First-principles data

Within r²SCAN, Ba2 O6 Pb1 Ti1 (R-3m) is found to have a magnetic moment per atom of 0.0 μ_B/atom.
Al1 F1 O4 Sr3 (I4/mcm) was studied in r²SCAN, where its magnetic moment per atom equals 0.0 μ_B/atom.
Within r²SCAN, CsLa2Ir2Si8 (Cmmm) is found to have a magnetic moment per atom of 0.0 μ_B/atom.
Within r²SCAN, Ag2 Rh3 Th1 (P-3m1) is found to have a magnetic moment per atom of 0.0 μ_B/atom.
Within r²SCAN, Mg26 O27 Ti1 (Fm-3m) (remark: the magnetic order is undecided) is found to have a magnetic moment per atom of 0.0 μ_B/atom.
Within r2SCAN+rVV10, TiNb3S6 (Pmma) (remark: the magnetic order is undecided) is found to have a magnetic moment per atom of 0.1 μ_B/atom.
Within r²SCAN, Cs1 Hf4 N1 O7 (P4$_{2}$/m) is found to have a magnetic moment per atom of 0.0 μ_B/atom.
Within HSE, Lu3 O24 Si1 V7 W1 (P1) (remark: the magnetic order is undecided) is found to have a magnetic moment per atom of 0.2 μ_B/atom.
lacunar spinel GaV$_{4}$Se$_{8}$ (F-43m) was studied in r²SCAN, where its magnetic moment per atom equals 0.4 μ_B/atom. Experiment gives GaV4Se8 (rhombohedral lacunar spinel, R3m) a saturation moment per atom of 0.06462 μB (single crystal, in a saturating field, SQUID magnetometry).
Within r²SCAN, Al1 Au1 Se2 (C2) is found to have a magnetic moment per atom of 0.0 μ_B/atom.
Bi1 K3 O9 Pa2 (Cmmm) was studied in r²SCAN, where its magnetic moment per atom equals 0.0 μ_B/atom.
Bi4Ge5O14(BO3)F (P1) was studied in r2SCANh, where its magnetic moment per atom equals 0.0 μ_B/atom.
Nb2 O10 Sr2 Ti1 Tl2 (I4/mmm) was studied in GGA-PBEsol, where its magnetic moment per atom equals 0.0 μ_B/atom.
Mg14SiTe16 (Cmm2) was studied in r2SCAN+rVV10, where its magnetic moment per atom equals 0.0 μ_B/atom.
As1 B7 O12 (P3$_{1}$) was studied in r²SCAN, where its magnetic moment per atom equals 0.0 μ_B/atom.
Ag4 O5 Te1 (C2/c) was studied in r2SCAN+rVV10, where its magnetic moment per atom equals 0.0 μ_B/atom.
Y2AcS4 (Cmcm) was studied in GGA-PBEsol, where its magnetic moment per atom equals 0.0 μ_B/atom.
Within r²SCAN, N2 Na1 Ta1 (R3) is found to have a magnetic moment per atom of 0.0 μ_B/atom.
Ti3Cd2B4 (P-3m1) was studied in r2SCAN+rVV10, where its magnetic moment per atom equals 0.0 μ_B/atom.
Within r²SCAN, Ta3Mo2Bi2 (I4/mmm) is found to have a magnetic moment per atom of 0.0 μ_B/atom.
Within r2SCAN+D4, Bi3 Te4 (R-3m) is found to have a magnetic moment per atom of 0.0 μ_B/atom.
Rb1 S32 Sc13 Ti6 (P2/m) was studied in r2SCAN+rVV10, where its magnetic moment per atom equals 0.0 μ_B/atom.
Ca3Sn2Se5 (I4/mmm) was studied in r2SCAN+rVV10, where its magnetic moment per atom equals 0.0 μ_B/atom.
L12 NiAu$_{3}$ was studied in r²SCAN, where its magnetic moment per atom equals 0.0 μ_B/atom.
Within r²SCAN, N4 Na1 Ti3 (R-3m) is found to have a magnetic moment per atom of 0.0 μ_B/atom.
Within r²SCAN, Co5 Si3 (Pbam) is found to have a magnetic moment per atom of 0.0 μ_B/atom.
C2 Pb1 Sn1 Ti2 V1 (P3m1) was studied in r²SCAN (remark: the magnetic order is undecided), where its magnetic moment per atom equals 0.0 μ_B/atom.
Po1 S15 Sc16 Te8 (Cmm2) was studied in HSEsol, where its magnetic moment per atom equals 0.0 μ_B/atom.
Within r²SCAN, La5Tl2 (C2/c) is found to have a magnetic moment per atom of 0.0 μ_B/atom.
Within r²SCAN, spinel Li$_{2}$MgMn$_{3}$O$_{8}$ is found to have a magnetic moment per atom of 0.6 μ_B/atom. Experiment gives it a net moment of 0.643 μB/atom (roughly, at 1.8 K, by magnetisation measurements, on a polycrystal).
Within r²SCAN, Mg4 Mn1 P6 Rh6 (Im-3m) is found to have a magnetic moment per atom of 0.0 μ_B/atom.
Be1 Te2 Zn1 (P-4m2) was studied in HSE, where its magnetic moment per atom equals 0.0 μ_B/atom.